| crystal | space group | case | theory | mean atomic volume [Å³ per atom] | experimental value |
|---|---|---|---|---|---|
| Ti₂MoNbRu₄ | Pmmm | (100) plane strained biaxially by -1.2% | DFT-PBE | 15 | - |
| CuF₂ | Pbca | uniaxial strain ∥ [100]: -0.5% | LDA+U | 10 | unstrained CuF2 (P21/c): volume 11.45 Å³/atom (diffraction) |
| TaNbO₅ | Pm | under 4 GPa pressure | DFT (LDA) | 13 | - |
| IrGe | Pnma | (001) plane strained biaxially by +1% | PET-OMat-S (machine-learned potential) | 16 | unstrained IrGe (Pnma): volume 15.37 Å³/atom (diffraction) |